Calculated properties

HSE06@PBE gives Pb2ZrSnO6 (I4/m) (at 16 GPa) a calculated band gap of 3.21 eV.

DFT-HSE06 predicts that a two-dimensional structure of SnSSe (lattice fixed to that of WSSe) (remark: doubtful: this k-mesh is coarse for a metal) has a work function of 5.12 eV.

PET-MAD-S 1.6 (machine-learned potential) predicts that wurtzite ZnO (P63mc) has a bulk modulus of 149 GPa. In the lab, it shows a bulk modulus of 143 GPa (hexagonal, polycrystal, 293 K).

vdW-DF-cx predicts that HfZr$_{2}$Se$_{6}$ (No. 139) (under 6 GPa) has a calculated band gap of 0.00 eV.

DFT-PBEsol gives GaSc$_{3}$YN$_{5}$ (No. 8) (lattice fixed to that of YSc$_{3}$InN$_{5}$) an electron effective mass of 0.30 m_e.

DFT-r2SCAN gives NiPtRu$_{2}$ (No. 156) ((0001)-plane biaxial strain: -0.5%) a strain normal to the (0001) plane of 0.416 %.

DFT-PBE predicts that InYN$_{2}$ (No. 156) (remark: doubtful) has a mean electronic relative permittivity of 8.057 and a long-wavelength refractive index (mean over directions) of 2.838.

DFT-PBEsol predicts that ZrHfO$_{4}$ (No. 59) has a volume of 11.0 Å³/atom.

DFT-PBEsol gives NiSrBaAsO$_{6}$ (No. 119) a volume of 11.6 Å³/atom.

MS2 predicts that TiHf$_{2}$C$_{3}$ (No. 164) has a density of states within about 0.2 eV of the Fermi level of 0.132 states/eV per atom.

DFT-r2SCAN gives Li2TaSbO6 (R3) a calculated smallest direct gap of 4.213 eV.

MACE-MPA-0 (machine-learned potential) gives PdIrSi$_{2}$ (No. 31) a shear modulus (Hill average) of 76.81 GPa, a Young's modulus (Hill average) of 201.3 GPa, a Poisson's ratio (Hill average) of 0.310, a longitudinal speed of sound in a polycrystal of 5.273 km/s, a transverse speed of sound in a polycrystal of 2.765 km/s and an elastic Debye temperature of 376.2 K.

HSE03 gives h-ScN (P63/mmc) a calculated band gap of 1.30 eV. In the lab, ScN (rock salt, Fm-3m) shows a band gap of 1.2 eV (ARPES).

DFT-PBE predicts that Zr$_{2}$LaNaO$_{6}$ (No. 123) (under 4 GPa) has a change in volume of -2.406 %.

revPBE+D3 gives AlGaSb$_{2}$ (No. 8) a hole mass (harmonic mean over directions) of 0.108 m_e.

DFT (LDA) predicts that TiHfSe$_{4}$ (No. 11) (remark: doubtful: it includes the strain energy of another functional's geometry) has a formation energy of -1.13 eV/atom.